{"compound": "ordered GeSe₀.₅Te₀.₅", "system": "two-dimensional structure, uniaxial strain of +2% in the sheet plane, transverse to the shortest primitive vector, no Poisson relaxation", "method": "r²SCAN+rVV10", "electron effective mass [mₑ]": 0.60}
{"compound": "BiIn₃O₆", "space_group": "R3, rhombohedral", "method": "PBE", "density ρ [g/cm³]": 7.684, "mean nearest-neighbour distance [angstrom]": 2.181, "unit-cell parameter a [angstrom]": 5.703, "length of lattice vector c [angstrom]": 14.95, "mean In-site bond distance (CN = 6) [angstrom]": 2.227}
{"compound": "manganese aluminium boride MAB phase", "space_group": "Cmmm, orthorhombic", "system": "FM state", "method": "r2SCAN", "N(E) within ~0.4 eV of EF [states/eV per atom]": 0.396, "spin polarisation in the vicinity of the Fermi level [%]": 40.74, "largest atomic spin magnetic moment [μB]": 0.527, "expt.": "Mn2AlB2 (Cmmm): ordered moment = 0.71 μB (for Mn, at 1.6 K, by neutron diffraction)"}
{"compound": "zinc-blende indium mononitride", "system": "uniaxial [111] strain of -1%", "method": "LDA", "atomic volume [Å³ per atom]": 15.2, "expt.": "unstrained InN (P63mc): volume = 15.39 Å³/atom (diffraction)"}